We ran DD-r2SCANH on cubic ordered MgS₀.₂₅Se₀.₇₅ in Pm-3m, No. 221 (uniaxial strain ∥ [001]: -0.5%) and found that its calculated band gap is 3.4 eV.
We ran r2SCAN on YbNi4Cd in F-43m (-3% biaxial strain in the (111) plane) and found that its calculated band gap is 0.0 eV.
We ran GLLB-SC on hexagonal GaP ((11-20) biaxial strain, ε∥ = -2.25%, ε⊥ = 0) and found that its calculated band gap is 1.9 eV. Measurements on GaP (P63mc) find a band gap of 2.19 eV (nanostructure, film, 10 K, photoluminescence excitation).
We ran M06-SX on 1T-SiTe₂ and found that its calculated band gap is 0.0 eV.